Simulation summary

CaNi2AgZn2 (P-3m1, No. 164); LDA (remark: without LO-TO splitting); highest zone-center phonon 240 cm⁻¹
zincblende mercury(II) telluride, +2% uniaxial strain along [111], other dimensions held; rev-vdW-DF2 (remark: without LO-TO splitting); highest zone-center phonon 100 cm⁻¹; vs observed: HgTe (zinc blende, F-43m): highest zone-centre phonon 116 cm⁻¹ (film, 1.5 K, resonant Raman scattering)